Simulation summary

| compound | symmetry | measured | method | remark | result |
|---|---|---|---|---|---|
| Ca2PN3 | Cmc21, no. 36 | - | r²SCAN | - | net moment 0.00 μB per atom |
| TiSi2S4Cl3 | Pmma, no. 51 | - | r²SCAN | - | largest atomic moment 0.51 μB; magnetisation 0.00 T; lead of parallel spins over the best other order -28 meV per magnetic atom |
| ScMgPt2 | P4/mmm | - | r²SCAN | - | density 11.48 g/cm³; energy above competing phases -17 meV/atom; cohesive energy 5.41 eV/atom; states at Fermi level 0.32 per eV per atom |
| NiSnSe | Pca21 | - | GGA-PBE | - | energy of formation -0.33 eV per atom |
| RbAgS | P63/mmc, no. 194 | - | r2SCAN+rVV10 | - | energy of formation -0.78 eV per atom |
| CrNiRh | P2/m, no. 10 | - | r²SCAN | - | largest atomic moment 2.80 μB; magnetisation 0.00 T; size of the spin polarisation at Fermi level 0.0 %; lead of parallel spins over the best other order -137.3 meV per magnetic atom |
| MnO | I-4m2, no. 119 | MnO (manganosite, Fm-3m): formation enthalpy -92 kcal/mol (298 K) | r2SCAN+U | - | energy of formation -1.97 eV per atom |
| perovskite InCrO3 | - | ordered moment 2.5 μB (for Cr, 1.5 K, neutron powder diffraction) | r2SCAN+rVV10 | - | largest atomic moment 2.37 μB; magnetisation 0.00 T; lead of parallel spins over the best other order -25 meV per magnetic atom |
| U2RuN2 | I4/mmm, no. 139 | - | r²SCAN | - | net moment 0.74 μB per atom |
| RaAg2S2 | I41/amd, no. 141 | - | r2SCAN+rVV10 | - | volume 27.8 Å³ per atom |
| TcAl2 | I4/mmm, no. 139 | - | r²SCAN | the magnetic order is undecided | net moment 0.27 μB per atom |
| NiNbO4 | I41md, no. 109 | - | r²SCAN | - | volume 10.6 Å³ per atom |
| Cs2K2AuBi | Pmn21 | - | r2SCAN+rVV10 | - | energy of formation -0.42 eV per atom |
| Ti2ZnN | Cmcm, no. 63 | - | r²SCAN | - | volume 12.6 Å³ per atom |
| MgV2O4 | P21/c, no. 14 | - | PBE+U | - | computed band gap 1.52 eV |
| Rh2TeBr5 | P-1 | - | r2SCAN+D4 | - | density 5.89 g/cm³ |
| NaBeP | P4/nmm, no. 129 | - | DD-RSH-CAM | - | computed excess of the least direct gap over the band gap by DD-RSH-CAM 0.06 eV |
| Ac2MgS4 | Ama2, no. 40 | - | r²SCAN | - | volume 26.9 Å³ per atom |
| HoScO2Br2 | P4mm | - | r2SCAN+rVV10 | - | volume 18.9 Å³ per atom |
| Li2NiO2F | C2/m, no. 12 | - | r2SCAN+U | - | density 4.14 g/cm³; energy above competing phases 7 meV/atom |
| TlSn2IrS6 | R-3, no. 148 | - | r2SCAN+rVV10 | - | energy given off on taking up O2 4.18 eV per molecule; mass that the first step takes up as O2 5.8 % |
| KVWBr6 | P312, no. 149 | - | r2SCAN+U | - | density 4.24 g/cm³ |
| AgTaO3 | R-3c, no. 167 | AgTaO3 (perovskite type): density 9.244 g/cm³ (X-ray cell volume) | r²SCAN | - | density 9.23 g/cm³; cohesive energy 6.10 eV/atom |
| BaNi2Al9 | P6/mmm, no. 191 | - | r²SCAN | - | volume 17.8 Å³ per atom |
| RbPdF3 | Pm-3m, no. 221 | density 5.16 g/cm³ (cubic perovskite, single crystal, pycnometry) | r²SCAN | - | density 5.20 g/cm³; energy above competing phases -38 meV/atom; cohesive energy 3.64 eV/atom |
| KCaBi | P4/nmm, no. 129 | - | r²SCAN | - | density 3.90 g/cm³; energy above competing phases -76 meV/atom; cohesive energy 2.62 eV/atom |
| LiBO2 | R-3, no. 148 | LiBO2 (P21/c): density 2.18 g/cm³ | r²SCAN | - | density 2.12 g/cm³; energy above competing phases 57 meV/atom; cohesive energy 5.87 eV/atom |
| YCoSn | P-62m, no. 189 | - | r2SCAN+rVV10 | - | bulk modulus 94 GPa |
| Ba3PbO5 | P4/mmm, no. 123 | - | r2SCANh | - | computed least direct gap 2.28 eV; density 6.90 g/cm³; energy above competing phases 27 meV/atom |
| ZrMnCoRh | F-43m, no. 216 | - | r²SCAN | - | largest atomic moment 3.88 μB; magnetisation 0.98 T; size of the spin polarisation at Fermi level 60 %; lead of parallel spins over the best other order 131.2 meV per magnetic atom |
| Cs2TeO4 | Pnma | - | r²SCAN | - | energy of formation -1.53 eV per atom |
| BaSiO3 | Pnma, no. 62 | - | r²SCAN | - | computed band gap 4.83 eV |